Calculated properties

With r²SCAN, we obtain for orthorhombic FeGaNa₄O₅ in #63 a largest local spin magnetic moment μ_spin of 4.020 μB.
With PBE+U, we obtain for Cs2CoSiO4 in Cmc21 (spins alternating (001) planes) a largest local spin magnetic moment μ_spin of 2.570 μB.
With GGA-PBEsol, we obtain for orthorhombic F₃Fe₂O in #38 a largest local spin magnetic moment μ_spin of 3.847 μB.
With BLYP, we obtain for CoZnTe2 in P-4m2 (-1.5% biaxial strain in the (001) plane) a largest local spin magnetic moment μ_spin of 1.759 μB.
With HSE03, we obtain for orthorhombic AlCuO₆Sn₂ in #25 a largest local spin magnetic moment μ_spin of 0.058 μB.
With PBE+U, we obtain for cubic LiMn₃Ni₄O₁₂ in #204 a largest local spin magnetic moment μ_spin of 3.870 μB.
Calculations on rock-salt chromium nitride in #225 with HSE06 (remark: not the ground state) yield a largest local spin magnetic moment μ_spin of 2.835 μB. In experiments on it, the ordered moment is 2.4 μB (for Cr, in the orthorhombic phase below the Néel point, by neutron diffraction).
Calculations on CdCl2-type nickel(II) chloride in #166 (-3% biaxial strain in the (0001) plane) with LDA yield a largest local spin magnetic moment μ_spin of 1.361 μB, an energy relative to the unstrained structure of 14.75 meV per atom and an average in-plane normal stress (+ tensile, − compressive) of -4.567 GPa. In experiments on unstrained NiCl2 (CdCl2 type, R-3m), the ordered moment is 2.11 μB (for Ni).
Calculations on monoclinic CuCrO₂ (cuprous chromite) in #12 (+1.6% uniaxial strain along [001]) with GGA-PBEsol yield a largest local spin magnetic moment μ_spin of 2.648 μB, an energy relative to the unstrained structure of 1.666 meV per atom and a uniaxial stress σ (positive in tension) of 3.658 GPa. When CuCrO2 (R-3m) is measured, the ordered moment is 2.8 μB (for Cr, give or take 0.2, the largest moment of an elliptical helix, at 5 K, by neutron diffraction, on a single crystal).
Calculations on Ba2CoGa3O8 in P21 with PBE+U yield a largest local spin magnetic moment μ_spin of 3.010 μB.
With r²SCAN, we obtain for hexagonal CsMnI₃ (cesium manganese iodide) in #194 (+3% biaxial strain in the (0001) plane, other dimensions held) a largest local spin magnetic moment μ_spin of 4.470 μB, an energy relative to the unstrained structure of 6.094 meV per atom and an average in-plane normal stress (+ tensile, − compressive) of 0.729 GPa. In experiments on unstrained CsMnI3 (P63/mmc), the ordered moment is 3.7 μB (powder, for Mn, neutron diffraction).
With HSEsol, we obtain for orthorhombic Cr₂F₂GeO₄ in #62 (remark: not the ground state) a largest local spin magnetic moment μ_spin of 2.416 μB.
With GGA-PBE, we obtain for Mn2PbBi in Amm2 a largest local spin magnetic moment μ_spin of 3.430 μB.
With r²SCAN, we obtain for rhombohedral Ni₃O₆S in #146 (spins alternating (10-10) planes) a largest local spin magnetic moment μ_spin of 1.604 μB.
With r²SCAN, we obtain for O3-type sodium chromium disulfide a largest local spin magnetic moment μ_spin of 2.848 μB. In the lab, it shows an ordered moment of 2.48 μB (for Cr, powder neutron diffraction).
Calculations on monoclinic F₈MnNi₃ in #10 (-2.4% biaxial strain in the (001) plane) with LAK yield a largest local spin magnetic moment μ_spin of 4.565 μB.
Calculations on monoclinic NbO₈Ru₂V in #6 (on the lattice of VTa2NbO8) with GGA-PBEsol (remark: doubtful) yield a largest local spin magnetic moment μ_spin of 0.469 μB.
Calculations on orthorhombic CoO₄SiZn in #74 (-1% biaxial strain in the (100) plane) with GGA-PBEsol yield a largest local spin magnetic moment μ_spin of 2.480 μB, an energy relative to the unstrained structure of 2.456 meV per atom and an average in-plane normal stress (+ tensile, − compressive) of -3.782 GPa.
With LAK, we obtain for cubic CaNdO₆TaZn in #216 (on the lattice of SrNdZnTaO6) a largest local spin magnetic moment μ_spin of 2.950 μB.
With GGA-PBEsol, we obtain for KCrO2 in C2/m (-2% biaxial strain in the (100) plane) a largest local spin magnetic moment μ_spin of 2.588 μB, an energy relative to the unstrained structure of 7.482 meV per atom and an average in-plane normal stress (+ tensile, − compressive) of -5.047 GPa.
With PBE+U, we obtain for orthorhombic CoCsF₄Rb in #62 a largest local spin magnetic moment μ_spin of 2.730 μB.
Calculations on cubic BCr₆Zn₆ in #227 with GGA-PBE yield a largest local spin magnetic moment μ_spin of 2.650 μB.
Calculations on V2WTiO8 in Pm with HSE06 yield a largest local spin magnetic moment μ_spin of 1.693 μB.
With GGA-PBE, we obtain for hexagonal Ba₂CuS₃ in #174 a largest local spin magnetic moment μ_spin of 0.328 μB.
Calculations on monoclinic FeLiS₂ in #12 with vdW-DF-cx (remark: not the ground state) yield a largest local spin magnetic moment μ_spin of 1.036 μB.
With GGA-PBE, we obtain for Lu2Mn3Co4C3 in P6/mmm a largest local spin magnetic moment μ_spin of 1.770 μB.
Calculations on Zr18FeCo4Si4 in Pm with GGA-PBE yield a largest local spin magnetic moment μ_spin of 1.560 μB.
Calculations on cubic K₃MoF₆ (potassium hexafluoromolybdate(III)) in #225 (at 15 GPa) with LDA yield a largest local spin magnetic moment μ_spin of 2.206 μB.
With GGA-PBE, we obtain for tetragonal Co₉Ge₄Sr in #140 a largest local spin magnetic moment μ_spin of 1.270 μB.
Calculations on KNiP3O9 in R3 (+1.5% biaxial strain in the (11-20) plane, other dimensions held) with GGA-PBE yield a largest local spin magnetic moment μ_spin of 1.660 μB, an energy relative to the unstrained structure of 1.287 meV per atom and an average in-plane normal stress (+ tensile, − compressive) of 1.276 GPa.
With GGA-PBEsol, we obtain for MnP-type iron monophosphide a largest local spin magnetic moment μ_spin of 0.581 μB. Measurements on it find an ordered moment of 0.37 μB (for Fe, 4.2 K, Fe II site).
With r²SCAN, we obtain for tetragonal BaCaCr₂O₆ in #123 (-3% biaxial strain in the (001) plane) (remark: not the ground state; doubtful) a largest local spin magnetic moment μ_spin of 1.964 μB.